DFT results

CuLa3O6 [#10] was studied in r2SCAN+U, where its share of the heat-carrying phonons' scattering that is by four-phonon collisions at 300 K by the Boltzmann equation in r2SCAN+U equals 6.2 %. Within r²SCAN, ordered Mg0.5Zn0.5Cl2 (011) [#14] is found to have a surface energy of 0.09 J/m2. In5RbTe8 [#119] was studied in HSE06, where its theoretical band gap equals 1.20 eV. Within HSE06, Li2BeSiS4 [I-4] is found to have an energy of formation of -1.19 eV/atom. Within HSE06, AgMgGaSe3 [Cm] is found to have a theoretical least direct gap of 1.36 eV. HfOZr2 (010) [#52] was studied in r²SCAN, where its surface energy equals 1.93 J/m2. RuSiTi [#62] was studied in r²SCAN, where its bulk modulus equals 202 GPa. ScPt6In [Fm-3m] was studied in r²SCAN, where its density equals 17.30 g/cm³, its energy above competing phases equals 30 meV/atom, its cohesive energy equals 5.83 eV/atom and its states at Fermi level equals 0.75 per eV per atom. O4Sc2Sn [#62] was studied in B3LYP, where its net moment equals 0.00 μB/atom. Within r²SCAN, Cs2MgCl4 [Fd-3m] is found to have a volume of 37.6 Å³/atom. Experimentally, Cs2MgCl4 (Pnma) has a volume of 34.72 Å³/atom (diffraction). hexagonal tungsten disilicide was studied in Boltzmann transport at a constant relaxation time (r2SCAN's bands fitted to HSE06's, with spin-orbit coupling), where its peak power factor with electrons at 600 K for 10 fs equals 66.3 μW/(cm K²), its peak power factor with electrons at 600 K for 10 fs along the best axis equals 72.4 μW/(cm K²), its peak power factor with holes at 600 K for 10 fs equals 31.0 μW/(cm K²), its peak power factor with holes at 600 K for 10 fs along the best axis equals 70.6 μW/(cm K²), its Seebeck coefficient without doping at 600 K equals -31 μV/K and its conductivity mass with 10²⁰ electrons per cm³ at 600 K equals 0.51 mₑ. Within HSE06, BaGa2O6Sn [#12] is found to have a net moment of 0.00 μB/atom. CuLiSb [#186] was studied in r²SCAN, where its density equals 5.89 g/cm³, its energy above competing phases equals 43 meV/atom and its states at Fermi level equals 0.56 per eV per atom. HgLi2Te2 [#43] (carriers: both) was studied in HSE06 with spin-orbit coupling where it matters, at 300 K, where its density-of-states mass of the electrons in HSE06 equals 0.24 mₑ and its density-of-states mass of the holes in HSE06 equals 1.27 mₑ. alpha-mercurous molybdate was studied in r2SCAN, of the electrons alone, at long wavelengths, where its birefringence equals 0.590 and its refractive index equals 2.511. Bi2Rh3 (01-12) [#166] was studied in r²SCAN, where its work function equals 4.30 eV. Within vdW-DF3-opt2, technetium ditelluride (TcTe2) [#12] is found to have a density of 7.94 g/cm³, an energy above competing phases of 82 meV/atom and a states at Fermi level of 0.34 per eV per atom. Experiment gives TcTe2 (monoclinic) a density of 7.89 g/cm³ (single crystal, X-ray density). Within r²SCAN, FeAs2 [Pnnm] is found to have a density of 7.59 g/cm³, an energy above competing phases of -43 meV/atom and a cohesive energy of 3.60 eV/atom. In the lab, it shows a density of 7.4 g/cm³ (loellingite). Within r2SCAN+U, Ta2V4O9 [R-3c] is found to have an energy of formation of -2.64 eV/atom. AsS3Tl3 (100) [#198] was studied in r2SCAN+rVV10, where its surface energy equals 0.32 J/m2. Cu3PdZn4 [#139] was studied in r²SCAN, where its ratio of the second-greatest to the greatest of the three principal plasma energies equals 1, its share of sunlight that a flat surface absorbs equals 18 %, its transmittance of daylight through a film 10 nm thick equals 56 %, its plasmonic quality −ε1/ε2 at 800 nm equals 5.10, its reflectance at 800 nm equals 94 % and its contrast of the reflectance between polarisations at 800 nm equals 2 points. Within r²SCAN, Ag5Al2Ge3Ru6Zn2 [#123] is found to have a bulk modulus of 160 GPa. Bi2VTe4 [R-3m] was studied in r2SCAN+rVV10, where its density equals 7.35 g/cm³, its energy above competing phases equals 38 meV/atom and its cohesive energy equals 3.20 eV/atom. Within PBEsol, AlMgY (10-13) [#194] is found to have a work function of 3.42 eV. Within r²SCAN, GaPb5Y2 [#123] is found to have an energy of formation of -0.37 eV/atom. CuFe2N5P2 [#36] was studied in r2SCAN+rVV10, where its density equals 5.09 g/cm³, its energy above competing phases equals -18 meV/atom and its cohesive energy equals 4.84 eV/atom. O7TiV2 [#5] was studied in r2SCAN+U, where its volume equals 14.2 Å³/atom. Within HSEsol, AlBr3Cl6Hg4Tl2 [#2] is found to have a static permittivity of 12.2. Within r²SCAN, AuLiZn2 [#225] is found to have a root-mean-square Fermi velocity of 13.63 10⁵ m/s, a plasma frequency along a of 8.98 eV, a plasma frequency along b of 8.98 eV and a plasma frequency along c of 8.98 eV. AuCu2Se4Ta [#111] (temperature: 300) was studied in Boltzmann equation in PET-MAD, on a structure that the potential relaxed and DFT didn't, where its mean width of the phonons, as a share of their frequency, at 300 K by the Boltzmann equation in a learned potential equals 15.93 %. Within r2SCAN+rVV10, CSi3 [#115] is found to have a net moment of 0.00 μB/atom. Cd2LiTe4Y [#156] was studied in r2SCAN+rVV10, where its energy of formation equals -0.98 eV/atom.